DFT (r2SCAN) gives B5N2As3 [R3m, rhombohedral] (under 3 GPa) a softest optical mode frequency at q = 0 (negative if unstable) of 96.36 cm-1. hybrid DFT (HSE06) gives K3La2TbS6 [C2/m] a net magnetic moment μ of 0.50 μ_B/atom. hybrid DFT (HSE06) predicts that LiCa2Mg3Au6 [Cmmm, orthorhombic] has an atomic volume of 19.8 A^3/atom. DFT (PBEsol) predicts that KSbS2 [C2/c, monoclinic] (uniaxial strain ε = -0.75% along [010]) (remark: without LO-TO splitting) has a top zone-centre optical mode of 320 cm-1. DFT (PBEsol) gives ordered MgBiAs0.5P0.5 [C2, monoclinic] (remark: doubtful: the gap is so narrow that the bands may be inverted) a direction-averaged hole mass m_h (harmonic mean) of 0.094 m_0. r²SCAN+D4 predicts that distrontium copper trioxide [Immm, orthorhombic] (under biaxial strain of +2% in the (010) plane) has a DOS within ~0.2 eV of E_F of 0.121 states/eV per atom. r²SCAN-L gives Ti3GaC [Cmcm, orthorhombic] (remark: doubtful: it includes the strain energy of another functional's geometry) a formation energy from the elements of -0.73 eV/atom. MS1 predicts that CaLaIrZn [Amm2] has an atomic volume of 24.6 A^3/atom. DFT (r2SCAN) gives AlScIn2N4 [P2/m] a softest optical mode frequency at q = 0 (negative if unstable) of 125.5 cm-1, a direction-averaged lattice contribution to the thermal conductivity at room temperature of 4.883 W/mK and a directionally averaged lattice thermal conductivity at room temperature without isotope scattering of 4.885 W/mK. DFT (PBEsol) gives Os3As2 [P-3m1, trigonal] a C33 of 282.0 GPa, a C44 of 91.04 GPa, a ν_VRH of 0.362, a speed of sound (longitudinal, polycrystalline) of 4.693 km/s, a transverse elastic wave velocity in the polycrystal of 2.185 km/s and a Debye temperature (elastic) of 295.2 K. DFT (PBEsol) predicts that Cd4LaY [F-43m] has an atomic volume of 24.0 A^3/atom. DFT (LDA) predicts that RbAlPH [P63mc, hexagonal] (under biaxial strain of -3% in the (0001) plane) has an atomic volume of 19.8 A^3/atom. DFT (PBEsol) gives InAl4NAs4 [R3m, rhombohedral] (with the lattice vectors of InGa4NAs4) (remark: without LO-TO splitting) a top zone-centre optical mode of 681 cm-1. DFT (PBEsol) predicts that HfNb2N [P4/nmm] has a formation energy from the elements of -0.89 eV/atom. BEEF-vdW predicts that ordered In0.25Ga0.25Al0.5N [C2/m, monoclinic] (under 5 GPa) has an atomic volume of 9.7 A^3/atom. PET-MAD-S 1.6 (machine-learned potential) gives Ta3In [P4/mmm, tetragonal] (under biaxial strain of +2.4% in the (100) plane) a softest optical mode frequency at q = 0 (negative if unstable) of 100.3 cm-1. hybrid DFT (HSE06) gives ordered Hf0.5Zr0.5B2 [P6/mmm, hexagonal] (with the lattice vectors of HfTaB4) a theoretical bandgap of 0.00 eV. DFT (LDA) predicts that TaTi3Si2Ge2 [Pm, monoclinic] has a DOS within ~0.2 eV of E_F of 0.556 states/eV per atom. DFT (PBEsol) predicts that Ti4C2PSe [P-6m2, hexagonal] has a bulk modulus B_0 of 189 GPa. hybrid DFT (HSE06) gives magnesium boronitride [P63/m, hexagonal] (under 3 GPa) a theoretical smallest valence-to-conduction band gap at the same k-point of 3.908 eV. SevenNet-l3i5 (machine-learned potential) gives Hf3AgCu2 [P4/mmm, tetragonal] a bulk modulus B_0 of 122 GPa. vdW-DF3-opt2 gives ordered InP0.75As0.25 [P3m1, trigonal] (uniaxial strain ε = +1.6% along [0001]) an atomic volume of 26.9 A^3/atom. As measured, BPO4 (I-4) at ambient pressure has a volume of 10.38 Å³/atom (diffraction). DFT (LDA) predicts that cristobalite-like boron orthophosphate (under 12 GPa) has an atomic volume of 8.7 A^3/atom. SevenNet-l3i5 (machine-learned potential) predicts that HfCoZn [Cmcm, orthorhombic] (uniaxial strain ε = +1.5% along [100]) has a strain energy E_s of 1.298 meV per atom and a σ (uniaxial, tension positive) of 1.853 GPa. DFT (r2SCAN) predicts that Zr3In3Al2 [P-62m, hexagonal] has a density ρ of 6.652 g/cm³, an average nearest-neighbor distance of 2.899 Å, a length of lattice vector a of 7.627 Å, a c of 3.330 Å and a mean Zr-site bond distance (CN = 12) of 3.090 Å. PET-OMat-S+D3(BJ) (machine-learned potential) gives Ga5AlAs6 [P31m, trigonal] an atomic volume of 22.9 A^3/atom. hybrid DFT (HSE06) predicts that TiWC2 [R3m, rhombohedral] has an atomic volume of 10.1 A^3/atom. DFT (r2SCAN) gives ordered Mg0.4Zn0.6Se0.6Te0.2S0.2 [Cm, monoclinic] an atomic volume of 24.5 A^3/atom. SCAN gives InSc [P4/mmm, tetragonal] an atomic volume of 22.0 A^3/atom. DFT (PBEsol) gives NaAgTe [P4/nmm] an atomic volume of 24.8 A^3/atom. r²SCAN-L gives MoSi [P4/nmm, tetragonal] (with the lattice vectors of MoAl) a DOS within ~0.2 eV of E_F of 0.349 states/eV per atom and an avg. Fermi velocity v_F of 3.727 10⁵ m/s. BEEF-vdW predicts that ZrSn2Se6 [C2/m, monoclinic] (remark: doubtful: it relaxed to a cell whose proportions differ from the given one's by over 8%) has an atomic volume of 29.5 A^3/atom.